| formula | symmetry | functional | atomic volume [Å^3/atom] | measured |
|---|---|---|---|---|
| B11 AgTi | P4/nmm, #129 | DFT (r2SCAN) | 16.9 | AgTi (P4/mmm): volume = 17.17 Å³/atom (diffraction) |
| Hf3ON | R3c | DFT (r2SCAN) | 13.8 | - |
| orthorhombic calcium zirconium oxide (Ca4Zr3O10) | Pbca, #61 | hybrid DFT (HSE06) | 13.3 | - |
| tetragonal scandium indium sulfide (ScIn3S6) | I41/amd, #141 | hybrid DFT (HSE06) | 23.7 | - |
| A15 triniobium aluminide | Pm-3n, #223 | DFT (r2SCAN) | 17.4 | - |
| Ba3ZrRu2O9 | P63/mmc | DFT (r2SCAN) | 13.9 | volume = 13.76 Å³/atom (diffraction) |
| tetragonal Ga2GeSe | P-4m2, #115 | r2SCAN+rVV10 | 23.5 | - |
| orthorhombic hafnium zirconium nitride (HfZr2N4) | Cmcm, #63 | hybrid DFT (HSE06) | 12.0 | - |
| tetragonal hafnium telluride (Hf3Te2) | I4/mmm, #139 | r2SCAN+D4 | 25.2 | - |
| Nd2Zn2Ga3 | Cmcm | DFT (r2SCAN) | 21.1 | - |
| CuAl5Se8 | F-43m | DFT (r2SCAN) | 20.9 | - |
| monoclinic Cl6HfHg3S2 | P21/c, #14 | r2SCAN+rVV10 | 25.8 | - |
| trigonal magnesium niobium oxide (Mg3Nb6O11) | P-3m1, #164 | DFT (r2SCAN) | 11.8 | volume = 11.80 Å³/atom (diffraction) |
| cubic perovskite AgMgF3 | Pm-3m | r2SCAN+rVV10 | 11.8 | - |
| La3B2N3 | P2/m | DFT (r2SCAN) | 15.8 | - |
| monoclinic O5PSb | C2/c, #15 | r2SCAN+rVV10 | 12.3 | volume = 12.35 Å³/atom (diffraction) |
| rhombohedral Ti-Co-Ga compound Ti3Co4Ga | R-3m, #166 | DFT (r2SCAN) | 12.8 | - |
| tetragonal ordered Ag2Te0.5Se2.5 | I4/m, #87 | DFT (r2SCAN) | 21.9 | - |
| rhombohedral B13C2 | R-3m, #166 | DFT (r2SCAN) | 7.4 | - |
| rhombohedral Ge2I6Pb | R-3m, #166 | HSE06+D3 | 35.8 | - |
| orthorhombic dysprosium sesquiselenide (Dy2Se3) | Pnma, #62 | HSE06+D3 | 23.1 | - |
| trigonal ordered Hf0.25Zr0.75N | P-3m1, #164 | revTPSS | 11.9 | - |
| orthorhombic silver aluminum tin sulfide (AgAlSnS4) | Imma, #74 | r2SCANh | 20.5 | - |
| trigonal lanthanum nitride (La6N5) | P-3m1, #164 | r2SCAN+rVV10 | 20.6 | - |
| orthorhombic titanium gallium germanide (Ti2GaGe3) | Amm2, #38 | DFT (r2SCAN) | 15.9 | - |
| orthorhombic Ge7O16Ti | Immm, #71 | hybrid DFT (HSE06) | 9.4 | - |
| post-perovskite CaO3Pt | - | PBE0 | 11.3 | volume = 11.40 Å³/atom (diffraction) |
| trigonal In2Sb4Se9 | P-3c1, #165 | HSE06+D3 | 26.6 | - |
| TaMnCo4 | F-43m | DFT (r2SCAN) | 12.3 | - |
| 2H beta-copper thiocyanate | - | hybrid DFT (HSE06) | 17.9 | CuSCN (Pbca): volume = 16.53 Å³/atom (diffraction) |
| rhombohedral rubidium samarium sulfide (RbSmS2) | R-3m, #166 | r2SCAN+rVV10 | 28.2 | volume = 28.34 Å³/atom (293 K, diffraction) |
| orthorhombic aluminium arsenite (AlAsO3) | Pnma, #62 | PBE0 | 9.8 | - |